compound & space group & system & measured & theory & remark & result \\
\hline
Li & Im-3m & - & - & WC & - & DOS within ~0.2 eV of E$_{F}$ 0.477 states/eV per atom; ⟨v$_{F}$⟩ 8.415 10⁵ m/s \\
In2GaPAs2 & P3m1 & - & - & GGA-PBEsol & - & lowest ω$_{opt}$(Γ) (< 0 if imaginary) 45.37 cm^-1 \\
diamond (C) & - & ε$_{biax}$ = +3% in the (001) plane, all other strains zero & unstrained C (diamond, Fd-3m): smallest direct gap 7.3 eV (298 K) & GW (G₀W₀@PBE) & - & computed direct band gap 6.660 eV \\
GeSiO$_{4}$ & Cmmm & uniaxially strained by -2.4% along [100] & - & r²SCAN & - & lowest ω$_{opt}$(Γ) (< 0 if imaginary) 186.8 cm^-1; average ε$_{∞}$ 3.597 \\
Ba$_{2}$TiSnO$_{6}$ & Pmm2 & ε$_{biax}$ = +1.5% in the (001) plane, all other strains zero & - & GGA-PBE & - & E(ε) − E(0) 6.427 meV per atom; mean in-plane normal stress in the tension-positive convention 4.723 GPa \\
WMoO$_{6}$ & P4/mmm & - & - & GGA-PBEsol & - & volume 14 Å3/atom \\
Zr4HfC2N3 & I4/mmm & - & - & SevenNet-0 (machine-learned potential) & - & lowest ω$_{opt}$(Γ) (< 0 if imaginary) 79.76 cm^-1 \\
Bi1 Ge1 Sb1 Te4 & No. 3 & - & - & DFT-LDA & - & volume 32 Å3/atom \\
Ge3S4Se2 & P-3m1 & - & - & rVV10 & - & lowest ω$_{opt}$(Γ) (< 0 if imaginary) 21.60 cm^-1 \\
Mg$_{2}$CdZn$_{3}$O$_{6}$ & P3m1 & biaxial ε$_{∥}$ = +1%, (11-20) plane & - & GGA-PBE & - & relative change in the (11-20) interplanar spacing -0.776 % \\
Sr2HfFeO6 & Fm-3m & +1.6% biaxial strain in the (001) plane & - & SevenNet-0 (machine-learned potential) & - & volume 13 Å3/atom \\
Sc$_{3}$AlN$_{4}$ & P-43m & uniaxially strained by +1.5% along [110] & - & SevenNet-0+D3(BJ) (machine-learned potential) & - & volume 13 Å3/atom \\
zinc blende CdSe & - & - & CdSe (F-43m): electron mass 0.119 m_e (film, doped, 10.5 nm, 4.2 K, cyclotron resonance) & GGA-PBE & - & m$_{e}$* 0.05 m_e \\
Ag$_{2}$ClI & Amm2 & - & - & DFT-LDA & doubtful: it relaxed to a cell whose proportions differ from the given one's by over 8% & volume 22 Å3/atom \\
CuAu-ordered InGaP$_{2}$ & - & - & - & GGA-PBE & - & modulus of rigidity (Hill average) 39.15 GPa; VRH-averaged elastic modulus E 98.24 GPa; elastic modulus C$_{11}$ 125.5 GPa; elastic modulus C$_{12}$ 24.35 GPa; elastic modulus C$_{13}$ 49.04 GPa \\
In$_{5}$P$_{2}$As$_{2}$Sb & I-4m2 & - & - & PET-OMAD-S (machine-learned potential) & - & volume 28 Å3/atom \\
Ta$_{2}$O$_{5}$ & Cmmm & initial space group P2/m & Ta2O5 (phase not stated): density 8.2 g/cm³ (given as specific gravity) & GGA-PBEsol & - & crystal density 7.584 g/cm^3; nearest-neighbor distance averaged over all atoms 1.936 Å; a 3.845 Å; b 13.02 Å; lattice parameter c 3.865 Å; shortest interatomic distance involving Ta 1.903 Å \\
NiV$_{2}$ & Fm-3m & - & - & GGA-PBEsol & - & volume 14 Å3/atom \\
Mg$_{3}$ZnO$_{4}$ & Cmmm & biaxial ε$_{∥}$ = +2.4%, (001) plane & - & HSE06+D3(BJ)-ATM & - & computed direct band gap 4.978 eV \\
In3Ga2AlP6 & Cm & - & - & GFN1-xTB (tight binding) & without LO-TO splitting & maximum zone-center phonon frequency (no LO-TO splitting) 387 cm^-1 \\
TaVSe5 & I4mm & - & - & r²SCAN & - & magnetic moment 0.1 μB/atom \\
Ge$_{8}$S$_{3}$Se$_{5}$ & C2/m & pressure: 1.5 GPa & - & r²SCAN & - & volume 21 Å3/atom \\
Hf$_{8}$C$_{3}$N$_{3}$ & C2/m & - & - & PET-OMAD-S (machine-learned potential) & - & volume 13 Å3/atom \\
Ga3As2Sb & P3m1 & - & - & PET-MAD-S 1.6 (machine-learned potential) & without LO-TO splitting & maximum zone-center phonon frequency (no LO-TO splitting) 260 cm^-1 \\
VO$_{2}$ & I4$_{1}$/a & same cell size and shape as NbO$_{2}$ & - & GGA-PBE & - & nearest-neighbor distance averaged over all atoms 1.811 Å; mean V-site bond distance (CN = 6) 2.058 Å \\
Ni$_{8}$CN & P4/mmm & ferromagnetic & - & GGA-PBEsol & - & magnetic moment 0.3 μB/atom \\
BiNbSe$_{4}$ & P-6m2 & biaxial ε$_{∥}$ = -1.2%, (0001) plane & - & PBE+D3(BJ) & - & a 3.523 Å; lattice parameter c 13.23 Å; crystal density 7.215 g/cm^3; nearest-neighbor distance averaged over all atoms 2.751 Å; minimum first-shell distance around Se 2.617 Å; distance from selenium to the furthest atom in its first coordination sphere 2.885 Å \\
B2 FeCo & - & - & ordered moment 2.9 μB (for Fe, ordered alloy, neutron diffraction and magnetometer) & r²SCAN & - & DOS within ~0.2 eV of E$_{F}$ 0.346 states/eV per atom; ⟨v$_{F}$⟩ 6.612 10⁵ m/s; electron spin polarization in an energy window around E$_{F}$ -24.49 %; largest local magnetic moment (spin contribution) 3.027 μ_B \\
CdHgZn$_{2}$S$_{4}$ & P3m1 & - & - & r²SCAN & - & m$_{e}$* 0.15 m_e \\
Rb$_{3}$NaMg$_{4}$F$_{12}$ & Im-3m & biaxial ε$_{∥}$ = +1.5%, (111) plane & - & GGA-PBE & - & volume 14 Å3/atom \\
SnGe$_{6}$Pb & P3m1 & biaxial ε$_{∥}$ = +2.25%, (0001) plane & - & vdW-DF-cx & - & DOS within ~0.2 eV of E$_{F}$ 0.079 states/eV per atom \\
TaZrC & P3m1 & - & - & r2SCAN+rVV10 & - & DOS within ~0.4 eV of E$_{F}$ 0.714 states/eV per atom \\